Benchmark for MoSnO4 (P213)

Lattice constant a
- calculated, HSE06: 7.565 Å
- calculated, r2SCAN: 7.329 Å
- lab: 7.263 Å (powder XRD)